MACE-MPA-0 (machine-learned potential) gives Ba2OsBiO6 (space group R-3) (+0.75% uniaxial strain along [1-100]) (remark: not the ground state; without LO-TO splitting) a highest optical phonon frequency at Γ of 662 1/cm.
r²SCAN predicts that trigonal CsRbTeF$_{6}$ (space group P3) (remark: without LO-TO splitting) has a highest optical phonon frequency at Γ of 523 1/cm.
GGA-PBEsol predicts that Ge4SSeTe2 (space group R-3m, No. 166) (P = 1.5 GPa) (remark: without LO-TO splitting) has a highest optical phonon frequency at Γ of 217 1/cm.
HSE predicts that orthorhombic Cd$_{2}$HgZnSe$_{3}$S (space group Pmm2) (biaxially strained by +2.4% in the (001) plane) (remark: without LO-TO splitting) has a highest optical phonon frequency at Γ of 264 1/cm.
HSE12 gives monoclinic NaHS (sodium sulfhydrate) (space group P2$_{1}$/m) (remark: without LO-TO splitting) a highest optical phonon frequency at Γ of 2686 1/cm.
AM05 gives WC-type niobium(III) nitride (space group P$\bar{6}$m2) (remark: without LO-TO splitting) a highest optical phonon frequency at Γ of 548 1/cm.
HSE predicts that monoclinic KNO$_{2}$ (potassium nitrite) (space group C2) (remark: without LO-TO splitting) has a highest optical phonon frequency at Γ of 1429 1/cm.
GGA-PBEsol predicts that rhombohedral PbRhF$_{6}$ (space group R$\bar{3}$) (remark: without LO-TO splitting) has a highest optical phonon frequency at Γ of 557 1/cm.
As measured, GaSb (F-43m) has a highest zone-centre phonon of 226 cm⁻¹ (by Raman scattering, on a bulk sample). GGA-PBEsol gives zinc-blende GaSb (space group F-43m) (at 3 GPa) (remark: without LO-TO splitting) a highest optical phonon frequency at Γ of 237 1/cm.
PET-MAD-S 1.6 (machine-learned potential) gives L12 TaCo$_{3}$ (space group Pm$\bar{3}$m) (biaxially strained by +2.4% in the (111) plane) (remark: without LO-TO splitting) a highest optical phonon frequency at Γ of 259 1/cm.
CHGNet 0.3.0 (machine-learned potential) gives monoclinic Fe$_{2}$P$_{2}$O$_{7}$ (iron(II) diphosphate) (space group C2/m) (remark: doubtful: it relaxed to a cell whose proportions differ from the given one's by over 8%; without LO-TO splitting) a highest optical phonon frequency at Γ of 1008 1/cm.
PET-MAD-S 1.6 (machine-learned potential) predicts that hexagonal Ta$_{2}$N (tantalum heminitride) (space group P6$_{3}$/mmc) (remark: without LO-TO splitting) has a highest optical phonon frequency at Γ of 590 1/cm.